Compound; Space group; System; Theory; Remark; ω_max(Γ) [cm⁻¹]; observed
zinc-blende gallium nitride; F-43m, no. 216; at 8 GPa; PBEsol; without LO-TO splitting; 565; GaN (F-43m) at ambient pressure: highest zone-centre phonon 552 cm⁻¹
TaNbN2; Imm2, no. 44; -; PBEsol; without LO-TO splitting; 599; -
Co (cobalt); Fd-3m, no. 227; -; MEAM (force field); without LO-TO splitting; 424; -
cubic inverse perovskite Ca3GeO; -; -; PBEsol; without LO-TO splitting; 346; -